Calculated properties

Cu2 Ge2 K2 Se6 Sr1 (C2, monoclinic)
functional: HSE06
computed minimum direct band gap: 2.42 eV
computed band gap including spin-orbit coupling: 2.35 eV

As3 B1 Ga2 (P42/mnm, tetragonal)
functional: HSE06
computed minimum direct band gap: 1.40 eV
computed band gap including spin-orbit coupling: 0.99 eV

Bi1 S3 Y1 (P213, cubic)
functional: HSE06
computed minimum direct band gap: 2.85 eV

kesterite CZTSe
functional: HSE06
computed minimum direct band gap: 0.78 eV
computed band gap including spin-orbit coupling: 0.70 eV
experiment: band gap = 1.0 eV (kesterite, approximate value), band gap = 1.0 eV (direct)

Cs4 F9 Na1 O3 Sn1 W1 (R3m, rhombohedral)
functional: HSE06
computed minimum direct band gap: 5.33 eV
computed band gap including spin-orbit coupling: 5.33 eV

Mo2 O9 Tl6 (Fm-3m, cubic)
functional: HSE06
computed minimum direct band gap: 2.56 eV
computed band gap including spin-orbit coupling: 2.35 eV

CuAlSeS (I212121)
functional: HSE06
computed minimum direct band gap: 2.66 eV
computed band gap including spin-orbit coupling: 2.64 eV

Cs1 P2 S6 Tl1 (Pmmn, orthorhombic)
functional: HSE06
computed minimum direct band gap: 2.86 eV
computed band gap including spin-orbit coupling: 2.85 eV

C1 La1 O4 Rb1 (P-6m2, hexagonal)
functional: PBEsol
computed minimum direct band gap: 3.23 eV

Cl2 Ge1 S1 (Pna21, orthorhombic)
functional: HSE06
computed minimum direct band gap: 4.87 eV
ρ: 2.02 g cm⁻³

mercuric sulfate (Pmn21, orthorhombic)
functional: HSE06
computed minimum direct band gap: 3.81 eV
computed band gap including spin-orbit coupling: 3.18 eV
experiment: band gap = 4.13 eV (298 K, UV-Vis-NIR transmittance)

Bi1 Ca1 Li1 Mo1 O6 (Pna21, orthorhombic)
functional: HSEsol
computed minimum direct band gap: 4.23 eV
computed band gap including spin-orbit coupling: 4.03 eV
ρ: 5.00 g cm⁻³
energy relative to the most stable decomposition products: 29 meV atom⁻¹

alpha-eucryptite (LiAlSiO4) (R3)
functional: HSE06
computed minimum direct band gap: 7.14 eV

Cu1 N4 Na1 Ta2 (P-3m1, trigonal)
functional: r2SCANh
computed minimum direct band gap: 1.99 eV
computed band gap including spin-orbit coupling: 1.72 eV
ρ: 8.66 g cm⁻³
energy relative to the most stable decomposition products: 68 meV atom⁻¹

germanium(IV) sulfide (I212121, orthorhombic)
functional: r2SCAN+rVV10
computed minimum direct band gap: 1.70 eV

N2 Na1 Nb1 (R-3m, rhombohedral)
functional: r²SCAN
computed minimum direct band gap: 1.59 eV